{"formula": "HgCd3S2Se2", "sg": "P3m1", "case": "+1% (0001) biaxial strain", "xc": "DFT-r2SCAN", "volume [Å^3/atom]": 27.6}
{"formula": "NaYAsBr", "sg": "P4/mmm", "case": "-3% (001) biaxial strain", "xc": "CHGNet 0.3.0 (machine-learned potential)", "softest optical mode frequency at q = 0 (negative if unstable) [cm^-1]": 32.08}
{"formula": "BaNb3O6", "sg": "R3m", "case": "+0.5% uniaxial strain along [0001]", "xc": "DFT-PBE", "N(E) within ~0.2 eV of E_F [states/eV per atom]": 0.340}
{"formula": "SnO2", "sg": "P6_3/mmc", "xc": "DFT-PBEsol", "calculated smallest valence-to-conduction band gap at the same k-point [eV]": 1.507, "experimental value": "SnO2 (P42/mnm): band gap 3.6 eV (300 K, optical)"}
{"formula": "LiSbS2", "sg": "R-3m", "xc": "PET-OMAD-S (machine-learned potential)", "remark": "without LO-TO splitting", "ω_max(Γ) [cm^-1]": 287}
{"formula": "ordered Ge0.875Si0.125", "sg": "P3m1", "xc": "GFN1-xTB (tight binding)", "arithmetic mean of the Voigt and Reuss shear moduli [GPa]": 34.14, "VRH-averaged elastic modulus E [GPa]": 88.11, "second-order elastic constant C11 [GPa]": 120.6, "second-order elastic constant C12 [GPa]": 50.54, "second-order elastic constant C13 [GPa]": 40.11, "second-order elastic constant C33 [GPa]": 128.0}
{"formula": "BaFe2Al9", "sg": "P6/mmm", "xc": "DFT-PBE", "E_form [eV per atom]": -0.32}
{"formula": "FeCo3PtNi3", "sg": "Pmm2", "case": "ε_[010] = +1.2%, uniaxial", "xc": "DFT-PBEsol", "lattice parameter a [angstrom]": 2.532, "unit-cell parameter b [angstrom]": 8.184, "c-axis length [angstrom]": 4.358, "crystal density [g/cm3]": 11.10, "average nearest-neighbor distance [angstrom]": 2.461, "shortest bond length from Co to its first coordination sphere [angstrom]": 2.434}
{"formula": "ordered Sn1.5Ge0.5C", "sg": "P3m1", "xc": "DFT-r2SCAN", "volume [Å^3/atom]": 19.8}
{"formula": "K2AgAlCl6", "sg": "Fm-3m", "case": "+0.8% (001) biaxial strain", "xc": "DFT-PBE", "calculated electronic band gap [eV]": 2.13}
{"formula": "WS2", "case": "2D sheet", "xc": "SCAN", "ionization potential [eV]": 5.93}
{"formula": "ZnGeO3", "sg": "R3c", "case": "at the lattice parameters of ZnSnO3", "xc": "DFT-PBEsol", "effective mass of electrons [m_0]": 0.13}
{"formula": "Ru3Co2Ga5", "sg": "R-3m", "case": "-1.5% biaxial strain in the (0001) plane", "xc": "DFT-PBE", "volume [Å^3/atom]": 13.0}
{"formula": "FeSb2S4", "sg": "Pnma", "case": "at 9 GPa", "xc": "PET-MAD-S 1.6 (machine-learned potential)", "volume [Å^3/atom]": 17.8, "experimental value": "FeSb2S4 (Pnma) at ambient pressure: volume 21.65 Å³/atom (diffraction)"}
{"formula": "ordered Hf0.25Ti0.75O2", "sg": "Cm", "case": "-1.5% (100) biaxial strain", "xc": "GFN1-xTB (tight binding)", "remark": "doubtful", "effective mass of electrons [m_0]": 2.73}
{"formula": "ZrSi3C2Ge2", "sg": "P3m1", "xc": "DFT-r2SCAN", "N(E) within ~0.2 eV of E_F [states/eV per atom]": 0.250}
{"formula": "MgCo6Ga6", "sg": "P6/mmm", "xc": "DFT-PBEsol", "volume [Å^3/atom]": 12.8}
{"formula": "Ba4PbZr5O15", "sg": "Cmmm", "xc": "r²SCAN+rVV10", "effective mass of electrons [m_0]": 0.55}
{"formula": "MgLaYO4", "sg": "I4mm", "xc": "SevenNet-0 (machine-learned potential)", "remark": "without LO-TO splitting", "ω_max(Γ) [cm^-1]": 725}
{"formula": "Ti2SnO6", "sg": "C2", "case": "-1% (001) biaxial strain", "xc": "DFT-r2SCAN", "remark": "doubtful", "hole effective mass m_h* harmonically averaged over directions [m_0]": 3.503}
{"formula": "BC8 Si", "xc": "DFT-HSE06", "calculated electronic band gap [eV]": 0.00, "experimental value": "band gap 0.03 eV (far-infrared transmission)"}
{"formula": "Bi2FeAlO6", "sg": "R-3", "case": "-1% (0001) biaxial strain", "xc": "DFT-PBE", "lattice parameter a [angstrom]": 5.525, "c-axis length [angstrom]": 13.37, "crystal density [g/cm3]": 8.409, "average nearest-neighbor distance [angstrom]": 2.029, "shortest bond length from O to its first coordination sphere [angstrom]": 1.927, "maximum distance from O to its first-shell neighbors [angstrom]": 2.049}
{"formula": "InAl2P2As", "sg": "P3m1", "case": "[1-100]–[11-20] shear strain: +2.25%", "xc": "DFT-PBE", "remark": "doubtful", "average high-frequency dielectric constant": 9.847, "long-wavelength refractive index n_∞ averaged over polarisation directions": 3.138}
{"formula": "antifluorite Li2Se", "sg": "Fm-3m", "case": "+1.5% (110) biaxial strain", "xc": "DFT-PBE", "crystal density [g/cm3]": 2.783, "average nearest-neighbor distance [angstrom]": 2.606, "shortest bond length from Se to its first coordination sphere [angstrom]": 2.606, "maximum distance from Se to its first-shell neighbors [angstrom]": 2.635, "strain perpendicular to the (110) plane [%]": -0.667, "experimental value": "unstrained Li2Se (Fm-3m): density 2.91 g/cm³"}
{"formula": "wurtzite ZnS", "sg": "P63mc", "case": "started as wurtzite", "xc": "DFT-PBEsol", "energy difference ΔE with respect to the P63mc phase [meV atom⁻¹]": 2.00}
{"formula": "CdBe3SSe3", "sg": "R3m", "xc": "DFT (LDA)", "softest optical mode frequency at q = 0 (negative if unstable) [cm^-1]": 85.73, "average high-frequency dielectric constant": 6.383, "long-wavelength refractive index n_∞ averaged over polarisation directions": 2.526, "birefringence Δn (n_e − n_o)": -0.009}
{"formula": "CuPt-ordered In0.5Ga0.5Sb", "case": "-1.5% (0001) biaxial strain", "xc": "DFT-PBE", "softest optical mode frequency at q = 0 (negative if unstable) [cm^-1]": 33.68}
{"formula": "CsSnCl3", "sg": "Pm-3m", "case": "at the lattice parameters of CsGeCl3", "xc": "optB88-vdW", "remark": "doubtful: so small a gap may close between the k-points", "calculated electronic band gap [eV]": 0.03, "experimental value": "unstrained CsSnCl3 (phase not stated): band gap 2.8 eV"}
{"formula": "La2ScTiO6", "sg": "I4/m", "xc": "DFT-PBE", "magnetic moment per atom [μB per atom]": 0.09}
{"formula": "LaNi2Ge2", "sg": "I4/mmm", "xc": "DFT-PBEsol", "N(E) within ~0.2 eV of E_F [states/eV per atom]": 0.787}
{"formula": "Ni2Al", "sg": "P-3m1", "case": "+3% uniaxial strain along [11-20]", "xc": "DFT-r2SCAN", "lattice parameter a [angstrom]": 3.943, "c-axis length [angstrom]": 4.907, "crystal density [g/cm3]": 7.090, "average nearest-neighbor distance [angstrom]": 2.402, "shortest bond length from Ni to its first coordination sphere [angstrom]": 2.377, "maximum distance from Ni to its first-shell neighbors [angstrom]": 3.009}
{"formula": "GeSi5C2", "sg": "Pmm2", "case": "+1% biaxial strain in the (001) plane, other dimensions held", "xc": "PET-OMAD-S (machine-learned potential)", "strain energy per atom [meV atom⁻¹]": 2.505, "half-trace of the in-plane stress tensor (compression negative) [GPa]": 2.673}